When trigonal MnO6Pt2 [P-31m] is calculated with r2SCAN and HSE06, the static dielectric constant is 20.

We ran DFT-r2SCAN on tetragonal Cu2La2O2STe [P4mm] and found that its static dielectric constant is 21.

We ran r2SCAN+U and HSE06 on monoclinic CuFe2O14P4 [P21/c] and found that its static dielectric constant is 7.

When Zn3Al2Se6 [R3] is calculated with DFT-r2SCAN, the static dielectric constant is 9.

When tetragonal GaO6PtTa [P42nm] is calculated with DFT-r2SCAN, the static dielectric constant is 18.

When monoclinic Ga2SSeTe [Cc] is calculated with r2SCAN and r2SCAN+rVV10, the static dielectric constant is 11.

We ran DFT-r2SCAN on AgMgGaF6 [P-31c] and found that its static dielectric constant is 6.

When orthorhombic Ba4O8RhSb [Cmmm] is calculated with DFT-r2SCAN, the static dielectric constant is 15.

When orthorhombic Ba4InIrO8 [Cmmm] is calculated with r2SCAN and HSE06, the static dielectric constant is 20.

We ran r2SCAN and r2SCAN+rVV10 on SrLaAuTe2Se [Cmcm] and found that its static dielectric constant is 20.

When monoclinic O2V [C2/c] is calculated with r2SCAN+U and HSE06, the static dielectric constant is 30. Measurements on O2V (monoclinic, P21/c) find a static permittivity of 30 (low-temperature insulating phase, approximate).

We ran r2SCAN and r2SCAN+rVV10 on monoclinic SSi2Te3 [Cm] and found that its static dielectric constant is 8.

We ran DFT-r2SCAN on orthorhombic O3SrZr [Imma] and found that its static dielectric constant is 40. In the lab, O3SrZr (Pnma) shows a static permittivity of 30 (ceramic, at 7 GHz).

When monoclinic Cd(H2PO4)2·2H2O [P21/c] is calculated with r2SCAN and r2SCAN+rVV10, the static dielectric constant is 6.

When monoclinic BaFO3P [P21/c] is calculated with DFT-r2SCAN, the static dielectric constant is 9.

We ran r2SCAN+U and HSE06 on rhombohedral MnO6SnY2 [R3] and found that its static dielectric constant is 14.

When monoclinic FeRbSe2 [C2/c] is calculated with r2SCAN+rVV10 and HSE06, the static dielectric constant is 8.

We ran r2SCAN and r2SCAN+rVV10 on AgAlSnTe4 [I-4] and found that its static dielectric constant is 12.

We ran r2SCAN+rVV10 and HSE06 on triclinic C6H26As2Mn3N8S6 [P-1] and found that its static dielectric constant is 7.

We ran r2SCAN and r2SCAN+rVV10 on monoclinic I6Pb5S2 [C2/m] and found that its static dielectric constant is 24.

When tetragonal Mn3O4 [I41/a] is calculated with r2SCAN+U and HSE06, the static dielectric constant is 11.

When monoclinic Al2CaO8Si2 [P21] is calculated with DFT-r2SCAN, the static dielectric constant is 6. Experimentally, Al2CaO8Si2 (P-1) has a static permittivity of 7.4 (ceramic, at microwave frequency).

When triclinic SSe3Sn2 [P-1] is calculated with r2SCAN and r2SCAN+rVV10, the static dielectric constant is 14.

When CsTbSiS4 [P212121] is calculated with r2SCAN and r2SCAN+rVV10, the static dielectric constant is 9.

When monoclinic GaO9V3 [C2/c] is calculated with DFT-r2SCAN, the static dielectric constant is 10.

When rhombohedral Cr2O6SnSr [R3] is calculated with r2SCAN+U and HSE06, the static dielectric constant is 12.

We ran DFT-r2SCAN on monoclinic Cu2S2Se2SiZn [C2] and found that its static dielectric constant is 10.

We ran DFT-r2SCAN on trigonal O13P3RhSi2 [P321] and found that its static dielectric constant is 5.

We ran DFT-r2SCAN on monoclinic La4N2SSe2 [C2/m] and found that its static dielectric constant is 22.

When monoclinic BiMnO3 [C2/c] is calculated with r2SCAN+U and PBEsol+U, the static dielectric constant is 42. When BiMnO3 (C2/c) is measured, the static permittivity is 30 (monoclinic perovskite, ceramic, dielectric spectroscopy with THz and IR spectra).

We ran DFT-r2SCAN on monoclinic Bi2O7Ti2 [C2/m] and found that its static dielectric constant is 25. Measurements on Bi2O7Ti2 (Fd-3m) find a static permittivity of 104.

We ran r2SCAN and r2SCAN+rVV10 on HgCd2Se2S [Cmc21] and found that its static dielectric constant is 12.